- V15W [Pm-3m], spin-unpolarized: r²SCAN atomic volume 13 Å³/atom
- TlCu3Te3 [R-3]: r²SCAN atomic volume 26 Å³/atom
- HfSiTe4 [Cmc21]: rev-vdW-DF2 atomic volume 29 Å³/atom
- BaCuBi [P63/mmc]: r²SCAN+rVV10 atomic volume 30 Å³/atom; vs measured: volume 30.43 Å³/atom (diffraction)
- Dy2Nb3Si4 [Pnma]: r²SCAN atomic volume 18 Å³/atom
- BiSb3Te6 [R3m]: r²SCAN+rVV10 atomic volume 33 Å³/atom
- Bi8NbO48V7Zn16 [P1]: r²SCAN atomic volume 13 Å³/atom
- Cs2O3Sn2 [I213]: r²SCAN atomic volume 26 Å³/atom; vs measured: Cs2O3Sn2 (Pnma): volume 26.63 Å³/atom (diffraction)